Calculated properties

formula  space group  case  experimental value  functional  remark  result
wurtzite BAs  No. 186  under 4 GPa  BAs (F-43m) at ambient pressure: volume = 13.63 Å³/atom (diffraction)  GFN1-xTB (tight binding)  -  cell volume per atom 12.8 Å^3/atom
MgZnPt2O6  No. 146  -  -  B3PW91  -  calculated E_g 2.85 eV
Zr2TiPt  No. 123  -  -  LDA  without LO-TO splitting  ω_max(Γ) 245 cm^-1
Hf2TiSb  No. 123  -  -  PBEsol+SOC  -  density of electronic states g(E) within roughly 0.2 eV on either side of the Fermi level 1.255 states/eV per atom; largest local spin magnetic moment μ_spin 0.274 μB; maximum absolute m_orb over all atomic sites 0.041 μB